First-principles data

formula  space group  system  method  calculated direct band gap [eV]  measured
1T-SnSe₂  -  -1.5% biaxial strain in the (0001) plane  GW (G₀W₀@LDA)  1.544  unstrained SnSe2 (CdI2 type (C6), P-3m1): smallest direct gap 1.62 eV (direct transition, optical absorption)
HfSnO4  P-4m2  -  HSE06@PBE  3.404  -
KBiS2  R-3m  on the lattice of TlBiS2  revPBE  1.795  unstrained KBiS2 (alloy, Fm-3m): band gap 1.23 eV (diffuse reflectance)
SnBaS₃  P6₃/mmc, #194  -  HSE06@PBE  1.386  -
SiGe  Pmma  -  LAK  0.971  -
Ga₂InN₃  I4̄m2, #119  +2% biaxial strain in the (001) plane  HSE06@PBE  1.747  -
Hf₂SrBaO₆  P4/mmm, #123  -3% biaxial strain in the (001) plane  r2SCAN+rVV10  4.414  -
phenacite-type Ge₃N₄  -  +1% biaxial strain in the (0001) plane  PBE0@PBE  3.933  -